Computed values

HfTiGe (P4/nmm), biaxial ε_∥ = +3%, (110) plane; DFT (r2SCAN); volume per atom 18 Å^3/atom
MoH3F3 (R3m); r2SCAN+rVV10; volume per atom 8 Å^3/atom
MgCd2ZnSe4 (P-42m); HSEsol; volume per atom 26 Å^3/atom
NaGaTe2 (P-4m2); PET-OMat-S (machine-learned potential); volume per atom 35 Å^3/atom
ZnSe (P6_3mc), [11-20] axis strained uniaxially by -2.4%; PET-MAD-S 1.6+D3(BJ) (machine-learned potential); volume per atom 22 Å^3/atom; vs lab value: unstrained ZnSe (F-43m): volume = 22.55 Å³/atom (diffraction)
Pt4Au3 (R3); PET-OMAD-S (machine-learned potential); volume per atom 16 Å^3/atom
LaTiPt2Ge2 (P-3m1); DFT (r2SCAN); volume per atom 19 Å^3/atom
AgGaTe2 (Amm2), -0.8% uniaxial strain along [010]; DFT (r2SCAN); volume per atom 31 Å^3/atom; vs lab value: unstrained AgGaTe2 (I-42d): volume = 29.51 Å³/atom (diffraction)
Fe5Pt3 (C2/m); SevenNet-0 (machine-learned potential); volume per atom 13 Å^3/atom
Li6UO6 (R-3m), +2% biaxial strain in the (0001) plane; PET-MAD-S 1.6 (machine-learned potential); volume per atom 12 Å^3/atom; vs lab value: unstrained Li6UO6 (R-3m): volume = 11.35 Å³/atom (diffraction)
Hf4GaO8 (F-43m); DFT (r2SCAN); volume per atom 15 Å^3/atom
HfCuZn (P-62m); DFT-PBEsol; volume per atom 15 Å^3/atom